Ba3SrV4O12 [Pmmm] was studied in PBE+U, where its average volume per atom equals 12.5 Å³ per atom.
Within SevenNet-0 (machine-learned potential), Pt₂NiAg₂Cu₇ [#47] (-1.2% biaxial strain in the (001) plane) is found to have an average volume per atom of 13.2 Å³ per atom.
Within DFT-LDA, NaCuCl2 [P4/mmm] is found to have an average volume per atom of 17.3 Å³ per atom.
InB₆As₇ [#42] was studied in PBE+D3, where its average volume per atom equals 20.2 Å³ per atom.
Within rev-vdW-DF2, PbHfO₂S [#123] is found to have an average volume per atom of 17.4 Å³ per atom.
CdCl₂ [#166] (+2% uniaxial strain along [11-20]) was studied in DFT-LDA, where its average volume per atom equals 23.1 Å³ per atom. Experimentally, unstrained CdCl2 (R-3m) has a volume of 24.94 Å³/atom (diffraction).
Within LAK, Zr₃AlN [#63] is found to have an average volume per atom of 18.0 Å³ per atom.
Within PET-MAD-S 1.6 (machine-learned potential), Th2Ge [I4/mcm] is found to have an average volume per atom of 27.0 Å³ per atom.